rVV10 gives CsKLi2O2 [Cm] a calculated band gap of 1.83 eV. PBEsol gives Cs4Sn4Br5Cl7 [Pm] a mean electronic relative permittivity of 3.993 and a long-wavelength refractive index (mean over directions) of 1.998. SOGGA11-X predicts that Ba2InO3Br [P4/nmm] (-1% biaxial strain parallel to (001)) has a calculated smallest direct gap of 5.822 eV. HISS gives TiVSi [P4/nmm] a volume of 14.0 Å³ per atom. HSE06 gives LiOsF6 [R-3] (remark: without LO-TO splitting) a top optical phonon of 712 cm⁻¹. rev-vdW-DF2 gives Co2Al2SiGe [Imma] a density of states within about 0.4 eV of the Fermi level of 0.472 states/eV per atom, a spin polarisation near the Fermi level of 10.63 % and a largest spin moment on one atom of 0.410 μB. PET-OMat-S (machine-learned potential) gives lithium zinc phosphide (LiZnP) [P4/nmm] an elastic constant C44 of 22.47 GPa, a Poisson's ratio (Hill average) of 0.303, a longitudinal speed of sound in a polycrystal of 4.781 km/s, a transverse speed of sound in a polycrystal of 2.542 km/s and an elastic Debye temperature of 334.3 K. WC predicts that ScNb2Al4 [I4/mmm] (on the lattice of ScW2Al4) has a calculated band gap of 0.00 eV. PET-OMat-S (machine-learned potential) gives Sm2ZnAl [P4/mmm] a lowest optical phonon at the zone centre (negative if imaginary) of 80.12 cm⁻¹. r2SCAN+D3(BJ)-ATM gives Sr2HfSnO6 [C2/m] a volume of 13.4 Å³ per atom. r2SCAN predicts that strontium digermanide (SrGe2) [R-3m] has a density of states within about 0.2 eV of the Fermi level of 0.139 states/eV per atom, a Drude plasma energy (mean over directions) of 1.667 eV, a Drude plasma energy (along c) of 2.093 eV, a resistivity times mean free path, ρλ (mean over directions) of 87.75 10⁻¹⁶ Ω m², a resistivity times mean free path, ρλ (in the basal plane) of 104.1 10⁻¹⁶ Ω m² and a resistivity times mean free path, ρλ (along c) of 66.82 10⁻¹⁶ Ω m². PET-OMAD-S (machine-learned potential) gives Ta3Au [P4/mmm] an elastic constant C44 of 81.64 GPa, a Poisson's ratio (Hill average) of 0.369, a longitudinal speed of sound in a polycrystal of 3.911 km/s, a transverse speed of sound in a polycrystal of 1.780 km/s and an elastic Debye temperature of 230.6 K. PBEsol predicts that In2SbAsS6 [Pmn21] has an energy of formation of -0.41 eV per atom. PET-MAD-S 1.6 (machine-learned potential) predicts that CsLiZrF6 [P312] has a lowest optical phonon at the zone centre (negative if imaginary) of 51.71 cm⁻¹. TM predicts that HfNi2Si2 [I4/mmm] has a volume of 13.2 Å³ per atom. PBE0-1/3 gives 2H-tungsten disulfide (at 2 gigapascals) a calculated band gap of 2.39 eV. Measurements on WS2 (2H, P63/mmc) at ambient pressure find a band gap of 1.35 eV (single crystal, 300 K, indirect, optical absorption). HSE12 predicts that ordered ScSe0.5S0.5 [R-3m] has a calculated band gap of 0.00 eV. r2SCAN gives ordered ZnS0.5Se0.5 [Cm] a highest zone-centre vibration of the computed cell of 308.3 cm⁻¹. r2SCAN gives Ir2Cu2Ag [C2/m] a volume of 13.8 Å³ per atom. r2SCAN predicts that HfV2MoO6 [R3] (remark: doubtful: the gap is so narrow that the bands may be inverted) has a mean electron mass of 4.70 electron masses. HSE06 gives Ti3VC4 [Pm-3m] a calculated band gap of 0.00 eV. HSE06 gives VMo3Cu4Al4 [I4mm] (at 16 gigapascals) a density of states within about 0.4 eV of the Fermi level of 0.319 states/eV per atom. r2SCAN+SOC predicts that BaSr3Ni4Si4 [I4mm] (at 4 gigapascals) has a density of states within about 0.4 eV of the Fermi level of 0.660 states/eV per atom. r2SCAN predicts that ZrSi2-type hafnium digermanide has a lattice constant a of 3.784 Å, a lattice constant b of 15.03 Å, a lattice constant c of 3.754 Å, a density of 10.07 g/cm³, a mean distance to the nearest neighbour of 2.670 Å and a shortest distance from Ge to its first shell of neighbours of 2.585 Å. Experiment gives it a = 3.793 Å (polycrystal, powder X-ray diffraction, on the paper's own axes). rVV10 gives HRhO2 [Pmn21] an energy of formation of -0.90 eV per atom. r2SCAN gives stannite Cu2CdSnSe4 [I-42m] (-1.2% biaxial strain in the (100) plane) a lowest optical phonon at the zone centre (negative if imaginary) of 45.48 cm⁻¹. PBEsol gives LaAl2Sb [P4/mmm] a volume of 23.2 Å³ per atom. r2SCAN predicts that YGa6AlN8 [P-42m] has a lattice constant a of 4.578 Å, a lattice constant c of 9.150 Å, a density of 5.597 g/cm³ and a mean distance to the nearest neighbour of 1.956 Å. r2SCAN gives InBiTa2O8 [P-1] (+0.8% biaxial strain in the (001) plane) a calculated band gap of 3.58 eV. r2SCAN gives TiAgAl3 [P3m1] a volume of 18.0 Å³ per atom. PET-MAD-S 1.6 (machine-learned potential) predicts that TaW2 [Fd-3m] has an energy of formation of -0.02 eV per atom. GFN1-xTB (tight binding) predicts that Ga4NP2As [Cm] has a lowest optical phonon at the zone centre (negative if imaginary) of 61.58 cm⁻¹.